DFT results

## alpha-Hg₃S₂Cl₂ in I2₁3
r²SCAN+rVV10 results
largest principal effective mass of holes: 2.38 mₑ
splitting between the top two valence bands at the VBM: 0.08 eV
minimum energy separation to the next conduction band for states near the CBM: 0.78 eV
smallest energy separation to the next band among states near the valence band maximum: 0.00 eV
average effective mass of the heavier carrier: 2.38 mₑ

## antiperovskite Ti₃TlC
DFT-PBEsol results
ΔEf: -0.53 eV atom⁻¹

## KLiSe in P6₃/mmc
r²SCAN+rVV10 results
magnetization M: 0.00 μB/atom

## Lu₂H₂OI₂ in P3m1
r²SCAN with spin-orbit coupling results
bandgap computed using r2SCAN with SOC: 2.52 eV

## LiNdTi₂O₆ in Pmc2₁
DFT (r2SCAN) results
remark: 4f moments left out
magnetization M: 0.00 μB/atom

## WRu₂B₅ in P-6m2
B3LYP results
theoretical bandgap: 0.00 eV

## Li₂ClF₃ in C2/m
r²SCAN+rVV10 results
ρ: 2.73 g cm⁻³
energy relative to competing phases: 101 meV per atom
cohesive energy: 3.42 eV atom⁻¹

## Li2AuGe in F-43m
linear response in PBEsol results
electron-phonon coupling constant λ: 0.48

## LiTlI in P4/nmm
DFT (r2SCAN) results
average volume per atom: 29.8 Å³/atom

## LaNi2B2C in I4/mmm
DFT (r2SCAN) results
average volume per atom: 11.6 Å³/atom

## BN in R-3m
hybrid DFT (HSE06) results
theoretical bandgap: 5.27 eV
measured: BN (hexagonal layered, P63/mmc): band gap = 6.08 eV (two-photon excitation spectroscopy)

## Zr₂AsTe in P6₃/mmc
DFT (r2SCAN) results
theoretical bandgap: 0.00 eV

## K₈(BO₃)₂(O₂) in C2/m
r²SCAN+rVV10 results
ΔEf: -1.89 eV atom⁻¹

## LaBi₃S₆ in Pmc2₁
r²SCAN+rVV10 results
remark: without LO-TO splitting
highest-frequency Γ mode without LO–TO splitting: 304 cm⁻¹

## Ga(NH₃)₂F₃ in C2/m
BSE on r²SCAN results
N K-edge XLD: 8.064 Mb
redshift of the first nitrogen K-edge peak from the conduction band onset by the Bethe-Salpeter equation: 0.4 eV

## AgSeS in Pmn2₁
linear response in PBEsol results
electron-phonon coupling constant λ: 0.57